Calculated properties

Formula, Space group, System, expt., Method, Remark, Result
Cu4OS, "P-43m, cubic", -, -, PBEsol, -, birefringence Δn (ne − no) 0.000
Li6MgCl8, "Fm-3m, cubic", -, -, PBE, -, calculated bandgap 6.42 eV
ordered Sn0.5Si0.5O2, "F-43m, cubic", keeping the TiSiO4 lattice, -, PBE, -, bulk modulus K 137 GPa
ordered Sn0.125Si0.875C, "Cm, monoclinic", "[001] axis strained by -4.5%, remaining dimensions unchanged", -, PET-OMat-S (machine-learned potential), -, strain energy per atom 30.94 meV atom⁻¹; uniaxial stress (tension positive) -20.32 GPa
PdAg3, "I4/mmm, tetragonal", +3% strain applied along the [001] axis, -, EAM (force field), -, strain energy per atom 2.462 meV atom⁻¹; uniaxial stress (tension positive) 1.633 GPa
WRe7, Pmmm, +1.5% uniaxial strain along [100], -, SevenNet-0 (machine-learned potential), -, volume 15.2 Å3/atom
Pb2SnTiO6, "Amm2, orthorhombic", -, -, AM05, -, calculated bandgap 2.21 eV
SnSi2GeO8, "C2, monoclinic", -, -, HSE06, -, calculated bandgap 5.30 eV
BaPbTi2S6, "P4/mmm, tetragonal", -, -, PBEsol, -, D(E) averaged from about 0.2 eV below to about 0.2 eV above EF 0.280 states/eV per atom
Fe2Ni, "Fd-3m, cubic", -, -, LDA, -, magnetization M 1.61 Bohr magnetons per atom
Ta2Nb2C2TeS, Pmm2, "+3% uniaxial strain along [010], other dimensions held", -, SCAN, -, D(E) averaged from about 0.2 eV below to about 0.2 eV above EF 0.300 states/eV per atom
2H-Si, -, -, "Si (Fd-3m): shear modulus 67 GPa (polycrystal, 298 K), Young's modulus 162 GPa, Poisson's ratio 0.23 (substrate, approximate), microindentation hardness 1150 kgf/mm², longitudinal speed of sound 8.99 km/s (single crystal)", spline MEAM (force field), -, polycrystalline shear modulus in the Voigt-Reuss-Hill approximation 51.96 GPa; aggregate Young's modulus Y (VRH) 133.4 GPa; relative energy (diamond lattice taken as zero) -9.25 meV atom⁻¹; ν (Hill average) 0.284; Vickers hardness HV from an empirical formula 7.846 GPa; polycrystalline longitudinal elastic wave velocity vl 8.597 km s⁻¹
SiGeO4, P-4m2, -, -, rev-vdW-DF2, -, volume 11.2 Å3/atom
ordered In0.5Ga0.5S, -, "sheet, keeping the InGaSe2 lattice", -, HSE06, -, calculated bandgap 2.18 eV
HgCdSTe, P-4m2, on the lattice of HgZnSTe, -, HSE06, -, calculated lowest direct bandgap 0.671 eV
anatase (TiO2), -, -1% biaxial strain parallel to (001), "unstrained TiO2 (anatase, I41/amd): band gap 3.2 eV", PBE0, -, calculated bandgap 4.48 eV
Ir2Pd, I4/mmm, -4.5% uniaxial strain along [001], -, LDA, without LO-TO splitting, top zone-centre optical mode 231 1/cm
HfSnSeS3, -, "sheet, uniaxial Δa/a0 = -2%, with a the shortest lattice vector", -, PBEsol, -, electron work function 6.02 eV
Sr2GaTaO6, I4/m, -, -, SevenNet-l3i5+D3(BJ) (machine-learned potential), -, enthalpy of formation -2.86 eV/atom
MgSnO2, "P21/m, monoclinic", -0.5% strain applied along the [010] axis, -, PBEsol, -, electron effective mass m* 0.64 m0
CoNi3Cu2Sn2, "Pm, monoclinic", -, -, PBEsol, doubtful, maximum local spin moment 0.385 Bohr magnetons
ordered In0.25Ga0.75Se, "P3m1, trigonal", -, -, GW (G₀W₀@PBE), -, calculated lowest direct bandgap 1.475 eV
In2ScSbSe2Te4, -, sheet, -, PBE, doubtful, ionization potential (IP) 5.48 eV
NbMo5IrPt, "Pmm2, orthorhombic", -, -, PET-OMat-S (machine-learned potential), without LO-TO splitting, top zone-centre optical mode 300 1/cm